NaPrTe2 (Fd-3m): calculated and measured properties

### Volume
| source | value | notes |
|---|---|---|
| r2SCAN+rVV10 | 33.3 Å³/atom | calculated |
| PBE | 34.35 Å³/atom | calculated |
| r²SCAN | 34.13 Å³/atom | calculated |
| experiment | 33.19 Å³/atom | diffraction |